First-principles data

Within PET-MAD-S 1.6 (machine-learned potential), the (101) surface plane of W2B (ditungsten boride) [I4/mcm] (5.4 Å film) is found to have a surface energy of 3.55 J m⁻². The (001) surface of Pt [Fm-3m] (4.0 Å film) was studied in MEAM (force field), where its surface energy equals 2.25 J m⁻². Experiment gives Pt (Fm-3m) a mean surface energy of 2.28 J/m² (solid at melting point). The (110) surface plane of stishovite (silica) [P42/mnm] (9.0 Å film) was studied in RPBE (remark: doubtful: it includes the strain energy of another functional's geometry), where its surface energy equals 0.93 J m⁻². When SiO2 (amorphous) is measured, the mean surface energy is 0.27 J/m² (surface enthalpy). Br substituting for Se in HfReS2Se2 [P-6m2] (under +2.4% of biaxial strain in the (0001) plane (on the ordered crystal's own axes), 1 in 8) was studied in rev-vdW-DF2, where its lattice parameter a equals 3.525 angstrom, its cell parameter along the c axis equals 12.32 angstrom, its mean dopant–neighbour distance over the 3 closest atoms equals 2.771 angstrom and its change in average atomic volume equals 0.513 %. N on the O site (next to 2 Cr and 2 Mn) in CrMn2O4 [C2/c] (1 in 16) was studied in r2SCAN, where its net spin magnetisation per cell equals 6.998 Bohr magnetons and its maximum local spin moment equals 4.372 Bohr magnetons. A freestanding sheet of AgI4In [P2/m] (3 layers) was studied in r2SCAN, where its electron affinity χ equals 5.00 eV. Al2SSe [P-6m2] was studied in MACE-MPA-0+D3(BJ) (machine-learned potential), where its C44 equals 15.44 GPa and its highest zone-center phonon frequency of the computed cell equals 428.5 cm-1. α-quartz germanium dioxide was studied in MACE-MPA-0+D3(BJ) (machine-learned potential), where its V/N equals 13.8 Å^3/atom. As measured, it has a volume of 13.54 Å³/atom (298 K, diffraction). ordered AlAs0.25P0.75 [P-43m] was studied in PBE+D3(BJ), where its v_L (polycrystal) equals 7.253 km s⁻¹, its polycrystalline transverse sound velocity equals 4.079 km s⁻¹ and its Debye temperature from elastic constants equals 491.3 K. Within LDA, the neutral O interstitial in halite (sodium chloride) (32-atom cell, Cl-rich) (remark: doubtful: it includes the strain energy of another functional's geometry) is found to have a defect formation enthalpy ΔH_f of 0.60 eV. Within LDA, the (100) surface plane of CNTi4 [I-4m2] (8.3 Å film) (remark: doubtful: it includes the strain energy of another functional's geometry) is found to have a surface energy of 2.23 J m⁻². Within SCAN, N on the O site (site 2 of 5) in O5TaV [P21/m] (10% N) is found to have a net spin magnetisation per cell of 1 Bohr magnetons and a maximum local spin moment of 0.513 Bohr magnetons. Within PBE+rVV10L, a freestanding sheet of CHgSeSi [R3m] (3 layers) is found to have an E_vac − E_F of 4.10 eV. pyrite cobalt disulfide was studied in PBEsol, where its average DOS within approximately ±0.4 eV of the Fermi level equals 0.569 states/eV per atom, its spin polarisation near the Fermi level equals 24.89 % and its maximum local spin moment equals 0.721 Bohr magnetons. Experiment gives it an ordered moment of 0.9 μB (pyrite type, for Co, neutron diffraction and NMR). Within PBEsol+D3(BJ), neutral antisite Ga on the Se sublattice in beta-gallium selenide (32-atom cell) (remark: doubtful: the moment doesn't fit the electron count, so bands are partly filled on this k-mesh) is found to have a net spin magnetisation per cell of 0.777 Bohr magnetons and a maximum local spin moment of 0.146 Bohr magnetons. Neutral antisite As on the In sublattice in ordered In0.5Ga0.5As [P3m1] (36-atom cell) was studied in PBE+D3 (remark: doubtful), where its net spin magnetisation per cell equals 0.002 Bohr magnetons. The (010) surface plane of hydrophilite (calcium chloride) (12.8 Å film) was studied in r2SCAN, where its electron affinity χ equals 2.22 eV. Within PBEsol, Co3Ir [Pm-3m] is found to have an E_f of 0.05 eV per atom. A sheet of Sn3SiGeC3 [P3m1] (2 layers) was studied in rev-vdW-DF2 (remark: doubtful), where its E_vac − E_F equals 4.24 eV. Within r2SCAN, In substituting for Sn in SnSi5C6 [P3m1] (1 in 4) (remark: doubtful: it includes the strain energy of another functional's geometry) is found to have a substitution energy of 0.52 eV. Within HSE06@PBE, a freestanding sheet of BN (boron nitride) [Fmm2] (3 layers) is found to have an electron affinity χ of 1.42 eV. In the lab, BN (cubic, F-43m) shows an electron affinity of -0.3 eV. A neutral missing Sn atom (site 2 of 2) in EuSn3 [P4/mmm] (32-atom cell) was studied in r2SCAN, where its average DOS within approximately ±0.4 eV of the Fermi level equals 0.850 states/eV per atom, its spin polarisation near the Fermi level equals 9.04 %, its net spin magnetisation per cell equals 0.262 Bohr magnetons and its maximum local spin moment equals 6.811 Bohr magnetons. Neutral antisite Co on the Al sublattice (next to 6 Co and 2 Ni) in Al3Co2Ni [P-3m1] (36-atom cell) was studied in r²SCAN+rVV10 (remark: doubtful), where its net spin magnetisation per cell equals 13.05 Bohr magnetons. Within PBE, a neutral N self-interstitial in Al2Ga3InN6 [Cm] (24-atom cell) is found to have a maximum atomic displacement in the host lattice of 0.643 angstrom. Within HSE06, a freestanding sheet of BiSScTe2 [R3m] (1 layer) (remark: doubtful) is found to have an electron affinity χ of 4.81 eV. InO3Sc [C2/m] was studied in HSE06, where its theoretical electronic band gap equals 4.59 eV. A neutral Zn vacancy in ZnS [I-4m2] (under -1.2% of biaxial strain in the (001) plane, 32-atom cell) was studied in AM05 (remark: doubtful: the moment doesn't fit the electron count, so bands are partly filled on this k-mesh), where its net spin magnetisation per cell equals 0.874 Bohr magnetons and its maximum local spin moment equals 0.085 Bohr magnetons. The (110) surface of HfSiO4 [I41/amd] (11.7 Å film) was studied in r2SCAN, where its theoretical direct band gap equals 5.167 eV. Within PBEsol, a neutral Pd vacancy (next to 2 Pd, 2 Pt and 6 Si) in IrPtPd2Si4 [Pm] (32-atom cell, from the pure elements) is found to have a defect formation enthalpy ΔH_f of 2.19 eV. Nb on the W site in MoTaW [I4mm] (20% Nb) was studied in r2SCAN, where its average DOS within approximately ±0.4 eV of the Fermi level equals 0.475 states/eV per atom. The (100) surface plane of Cu2Sb2Sr [P4/nmm] (9.0 Å film) was studied in PBE (remark: doubtful: it includes the strain energy of another functional's geometry), where its surface energy equals 0.64 J m⁻². A (110) slab of Cd2As2O7 (cadmium pyroarsenate) (about 11 Å thick, with Se for the outermost O) was studied in PBE0@PBE, where its electron affinity χ equals 3.94 eV.